Calculated properties

When HgF2 (Fm-3m) at ambient pressure is measured, the volume is 14.17 Å³/atom (diffraction). We ran MACE-MPA-0 (machine-learned potential) on cubic mercuric fluoride (under 6 GPa pressure) and found that its volume is 14.4 Å³/atom.
We ran PBEsol+D3(BJ) on rhombohedral CsRbO6Br2 (R3m) (remark: doubtful: it includes the strain energy of another functional's geometry) and found that its formation energy is -0.88 eV/atom.
When cristobalite-type boron phosphate (I-4) is calculated with HSE06@PBE, the computed smallest direct gap is 9.639 eV.
When trigonal ZrNb2C3 (P-3m1) is calculated with r²SCAN, the computed band gap is 0.00 eV.
We ran r²SCAN on Ba2N (R-3m) (+2.4% biaxial strain in the (0001) plane) and found that its resistivity times mean free path, ρλ (in the basal plane) is 29.68 10⁻¹⁶ Ω m², its resistivity times mean free path, ρλ (along c) is 686.0 10⁻¹⁶ Ω m², its energy relative to the unstrained cell is 7.788 meV/atom and its mean in-plane stress, positive in tension is 1.490 GPa.
When cubic TaWMo2 (F-43m) is calculated with GGA-PBEsol, the elastic constant C44 is 103.5 GPa, the Drude plasma energy (mean over directions) is 7.097 eV, the resistivity times mean free path, ρλ (mean over directions) is 8.444 10⁻¹⁶ Ω m², the Poisson's ratio (Hill average) is 0.308, the longitudinal speed of sound in a polycrystal is 5.466 km/s and the transverse speed of sound in a polycrystal is 2.877 km/s.
We ran GGA-PBEsol on tetragonal yttrium tantalate (I41/amd) and found that its mean electron effective mass is 0.59 m_e.
We ran GGA-PBEsol on Ru3OsSi4 (Im-3m) and found that its volume is 12.4 Å³/atom.
We ran GGA-PBEsol on perovskite-type ScRh3B and found that its phonon-limited resistivity at 300 K is 24.7 μΩ cm.
When trigonal TiSiC2 (P3m1) is calculated with PET-OMAD-S (machine-learned potential) (remark: without LO-TO splitting), the highest zone-center phonon frequency is 727 cm-1.
When W2IrCu (Pmm2) is calculated with r²SCAN, the lowest optical phonon at the zone centre (negative if imaginary) is 81.28 cm⁻¹.
In the lab, KZnAs (P63/mmc) shows a volume of 26.43 Å³/atom (diffraction). We ran PET-MAD-S 1.6 (machine-learned potential) on hexagonal KZnAs (P-6m2) and found that its volume is 26.3 Å³/atom.
When tetragonal CoRuAl2 (P4/mmm) (1/1 superlattice) is calculated with GGA-PBEsol, the volume is 12.3 Å³/atom.
When gray antimony (Sb) (-1% [1-100] uniaxial strain) is calculated with LDA (VWN) (remark: doubtful), the density of states within about 0.2 eV of the Fermi level is 0.085 states/eV per atom.
When tetragonal NaMgAs (P4/nmm) is calculated with PET-MAD-S 1.6 (machine-learned potential), the mean lattice thermal conductivity at 300 K is 2.282 W/(m K), the lattice thermal conductivity across the c axis at 300 K is 2.759 W/(m K), the lattice thermal conductivity along the c axis at 300 K is 1.328 W/(m K) and the mean lattice thermal conductivity at 300 K with a single isotope of each element is 2.333 W/(m K).
Measurements on Os (P63/mmc) find a volume of 13.98 Å³/atom (diffraction). We ran GGA-PBEsol on Os (P63/mmc) and found that its volume is 13.9 Å³/atom.
We ran GGA-PBEsol on tetragonal NiCuAl2 (P4/mmm) and found that its density of states within about 0.2 eV of the Fermi level is 0.238 states/eV per atom, its mean Fermi velocity is 9.085 10⁵ m/s, its shear modulus (Hill average) is 66.55 GPa, its Young's modulus (Hill average) is 174.5 GPa, its elastic constant C11 is 279.9 GPa and its elastic constant C12 is 45.24 GPa.
When hexagonal NbTaRuC (P-6m2) is calculated with GGA-PBEsol, the elastic constant C33 is 493.2 GPa, the elastic constant C44 is 67.91 GPa, the Poisson's ratio (Hill average) is 0.336, the longitudinal speed of sound in a polycrystal is 5.802 km/s, the transverse speed of sound in a polycrystal is 2.881 km/s and the elastic Debye temperature is 404.1 K.
We ran HSE06@PBE on cubic strontium fluoride (Fm-3m) (keeping the HgF2 lattice) and found that its computed band gap is 9.80 eV.
We ran GGA-PBE on trigonal CaZn2As2 (P-3m1) and found that its computed smallest direct gap is 0.471 eV.
We ran LAK on rhombohedral ordered Sc0.5Al0.5N (R3m) (+0.8% [1-100] uniaxial strain) and found that its computed band gap is 3.63 eV.
Experiment gives Be (P63/mmc) at ambient pressure a Poisson's ratio of 0.05 (293 K), a longitudinal speed of sound of 12.89 km/s (polycrystal, 295 K), a transverse speed of sound of 8.71 km/s and a Debye temperature of 980 K (average value). Experiment gives Be (hcp, P63/mmc) at ambient pressure a C33 of 336.4 GPa (single crystal). Experiment gives Be (hexagonal, P63/mmc) at ambient pressure a C44 of 165.8 GPa (single crystal, 150 K). When hexagonal beryllium (P63/mmc) (under 4.5 GPa pressure) is calculated with GGA-PBEsol, the elastic constant C33 is 414.6 GPa, the elastic constant C44 is 174.8 GPa, the Poisson's ratio (Hill average) is 0.068, the longitudinal speed of sound in a polycrystal is 13.58 km/s, the transverse speed of sound in a polycrystal is 9.245 km/s and the elastic Debye temperature is 1527 K.
We ran LDA on NaCl-type barium sulfide and found that its hole mass (harmonic mean over directions) is 0.549 m_e.
When cubic AlWMoNi (F-43m) is calculated with EAM (force field), the longitudinal speed of sound in a polycrystal is 4.603 km/s, the transverse speed of sound in a polycrystal is 2.214 km/s and the elastic Debye temperature is 297.8 K.